Crystal & Space group & Case & Theory & Result & experiment \\
\hline
Rb$_{2}$KPdF$_{6}$ & I4/m, No. 87 & - & r2SCAN & lattice constant a 6.161 angstrom; lattice parameter c 9.437 angstrom; density ρ 3.990 g/cc; ⟨d$_{NN}$⟩ 2.250 angstrom; average F nearest-neighbor distance 2.039 angstrom & Rb2KPdF6 (tetragonal, I4/mmm): density = 4.06 g/cm³ (298 K, X-ray) \\
MgHf2 & C2/m & - & PBEsol & lattice constant a 5.479 angstrom; cell parameter along the b axis 3.164 angstrom; lattice parameter c 7.819 angstrom; density ρ 9.610 g/cc; ⟨d$_{NN}$⟩ 3.048 angstrom; mean interatomic distance between hafnium and its 12 nearest neighbouring atoms 3.127 angstrom & - \\
NbW$_{2}$Mo$_{9}$ & Immm, No. 71 & (010) plane strained biaxially by +0.75% & r2SCAN & lattice constant a 4.511 angstrom; cell parameter along the b axis 8.887 angstrom; lattice parameter c 9.569 angstrom; density ρ 11.46 g/cc; ⟨d$_{NN}$⟩ 2.716 angstrom; shortest center-to-vertex distance in the W coordination polyhedron 2.725 angstrom & - \\
ordered GaP$_{0.8}$Sb$_{0.2}$ & Imm2, No. 44 & - & r2SCAN & lattice constant a 3.949 angstrom; cell parameter along the b axis 19.76 angstrom; lattice parameter c 5.575 angstrom; density ρ 4.537 g/cc; ⟨d$_{NN}$⟩ 2.385 angstrom & - \\
BaMg2SeS2 & Immm & -3% uniaxial strain along [001] & r2SCAN & lattice constant a 4.168 angstrom; cell parameter along the b axis 5.318 angstrom; lattice parameter c 12.90 angstrom; density ρ 3.820 g/cc; ⟨d$_{NN}$⟩ 2.626 angstrom; shortest center-to-vertex distance in the S coordination polyhedron 2.475 angstrom & - \\
In2S & Cmcm & -1.5% biaxial strain in the (001) plane & r2SCAN & lattice constant a 3.896 angstrom; cell parameter along the b axis 12.42 angstrom; lattice parameter c 5.972 angstrom; density ρ 6.015 g/cc; ⟨d$_{NN}$⟩ 2.728 angstrom; shortest center-to-vertex distance in the S coordination polyhedron 2.693 angstrom & unstrained In2S (phase not stated): density = 5.87 g/cm³ \\
ZnGeN$_{2}$ & R$\bar{3}$m, No. 166 & (10$\bar{1}$0) plane strained biaxially by +2% & r2SCAN & lattice constant a 2.950 angstrom; lattice parameter c 15.37 angstrom; density ρ 7.037 g/cc; ⟨d$_{NN}$⟩ 2.060 angstrom; shortest center-to-vertex distance in the Ge coordination polyhedron 2.018 angstrom; largest Ge–ligand distance in the first coordination shell 2.056 angstrom & - \\
PdSe$_{2}$ & Pbca, No. 61 & +1% uniaxial strain parallel to [100] & PBEsol & lattice constant a 6.133 angstrom; cell parameter along the b axis 6.211 angstrom; lattice parameter c 6.117 angstrom; density ρ 7.536 g/cc; ⟨d$_{NN}$⟩ 2.486 angstrom; shortest center-to-vertex distance in the Pd coordination polyhedron 2.561 angstrom & PdSe2 (Pbca): a = 5.72, b = 5.8, c = 7.67 Å (diffraction, on the paper's own axes); unstrained PdSe2 (distorted pyrite-type orthorhombic, Pbca): density = 6.77 g/cm³ \\